Simulation summary

Compound	Space group	Case	Functional	Remark	Result	measured
Zr₇Co₆	No. 166	-	r2SCAN	-	N(E) within ~0.4 eV of EF 0.898 states/eV per atom	-
ZrNb₂MoN₄	No. 164	-1% (112̄0) biaxial strain	LDA	doubtful: the k-mesh, or the interpolation on it, may be too coarse	N(E) within ~0.2 eV of EF 0.386 states/eV per atom	-
rock salt titanium monocarbide	-	pressure: 7.5 GPa	LDA	-	N(E) within ~0.2 eV of EF 0.148 states/eV per atom; unscreened plasma energy averaged over polarisation directions 3.566 eV; product of resistivity and electron mean free path, averaged over directions 23.65 10⁻¹⁶ Ω m²	-
Ta3Ge2Si	P-3m1	-	PBE	-	N(E) within ~0.2 eV of EF 0.653 states/eV per atom	-
wurtzite BP	P63mc	-	PET-MAD-S 1.6 (machine-learned potential)	-	bulk modulus B0 168 GPa	BP (F-43m): bulk modulus 169 GPa
MgZnO2	P-4m2	+2% biaxial strain in the (001) plane, other dimensions held	PBE	-	strain energy Es 7.436 meV per atom; average in-plane normal stress (+ tensile, − compressive) 4.871 GPa	-
orthorhombic strontium zirconium oxide	No. 62	uniaxially strained by +0.75% along [010]	PBE	-	calculated lowest direct band-gap energy E_dir 3.830 eV	-
Cd₄As₂Se	No. 187	-	r2SCAN	-	density 5.429 g/cm³; a-axis lattice constant 4.571 Å; length of lattice vector c 11.47 Å; mean radius of the first coordination shell around the cadmium site 2.681 Å	-
W₂AlNi	No. 25	pressure: 8 GPa	MACE-MPA-0 (machine-learned potential)	-	V/N 13.7 Å³/atom	-
ordered PtCuIn₀.₅Al₀.₅	No. 187	-	PBEsol	doubtful: it includes the strain energy of another functional's geometry	E_f -0.36 eV per atom	-
Ba2SbNbS6	P-3m1	-	PET-MAD-S 1.6 (machine-learned potential)	without LO-TO splitting	maximum zone-center phonon frequency (no LO-TO splitting) 362 cm⁻¹	-
Pb₂CoReO₆	No. 87	-	PBE+U	doubtful	largest local magnetic moment (spin contribution) 2.754 μ_B	-
CoNiCu	No. 107	-	PBEsol	-	Drude ħω_p (ab-plane component) 6.239 eV; bare c-axis plasma frequency ωp,c 5.842 eV; product of resistivity and electron mean free path, averaged over directions 6.768 10⁻¹⁶ Ω m²; basal-plane ρλ 6.260 10⁻¹⁶ Ω m²; ρ0λ along c 8.077 10⁻¹⁶ Ω m²; Poisson's ratio (Hill) 0.303	-
SbFeO₃	No. 160	uniaxially strained by +1.5% along [0001]	PBE	-	calculated bandgap 0.86 eV	-
stannite-type Cu₂ZnGeTe₄	-	-	r2SCAN	-	a-axis lattice constant 6.025 Å; length of lattice vector c 11.99 Å; density 5.919 g/cm³; mean distance to the closest neighbouring atom 2.580 Å	a = 5.999, c = 11.918 Å (powder X-ray diffraction), density 6.067 g/cm³ (stannite, 300 K, X-ray)
Mg6LaPd	Amm2	at 1.5 GPa	r2SCAN	doubtful	DOS at EF 0.612 states/eV per atom	-
BFN	No. 38	-	PBE	-	V/N 13.7 Å³/atom	-
ordered CuIn₀.₅Al₀.₅O₂	No. 10	-	PBEsol+U	-	calculated bandgap 1.07 eV	-
Co₂PtPd	No. 65	-	PBEsol	-	total magnetic moment per atom 1.16 μB per atom	-
ordered CdS₀.₅Se₀.₅	No. 8	Cm-type order, 44% pairs of dissimilar atoms	r2SCAN	-	V/N 27.2 Å³/atom	-
InCrBr₃	No. 14	-	LDA	-	calculated bandgap 0.17 eV	-
W2MoSe9	Cmmm	-	PBE	-	N(E) within ~0.4 eV of EF 0.780 states/eV per atom	-
LaLu₂AlO₆	No. 31	-	r²SCAN+D4	doubtful: it includes the strain energy of another functional's geometry	E_f -3.55 eV per atom	-
ordered GaP₀.₇₅As₀.₂₅	No. 115	-1.6% (001) biaxial strain	GFN1-xTB (tight binding)	-	strain energy Es 3.845 meV per atom; average in-plane normal stress (+ tensile, − compressive) -1.715 GPa	-